Benchmark for TlCuSe (P4/nmm)

Formation energy: calculated: HSEsol -0.331 eV/atom; LDA -0.182 eV/atom; rev-vdW-DF2 -0.226 eV/atom; PBE -0.232 eV/atom; rVV10 -0.192 eV/atom; BEEF-vdW -0.249 eV/atom; r2SCAN+rVV10 -0.288 eV/atom; r²SCAN -0.299 eV/atom; vdW-DF3-opt2 -0.225 eV/atom; HSE06 -0.351 eV/atom | lab: -81.37 kJ/mol, or -0.2811 eV/atom (formation enthalpy, 298 K, EMF); -80.5 kJ/mol, or -0.278 eV/atom (formation enthalpy, 298 K, EMF)
Lattice thermal conductivity at 300 K: calculated: Slack's formula on r2SCAN's elastic constants 0 W/(m K) | lab: 0.44 W/(m K) (thermal conductivity, polycrystal, 295 K, laser flash with Dulong-Petit heat capacity); 0.7 W/(m K) (thermal conductivity, polycrystal, 295 K, laser flash with Dulong-Petit heat capacity)
Lattice constant c: calculated: r2SCAN+rVV10 8.308 Å | lab: 8.195 Å (X-ray diffraction)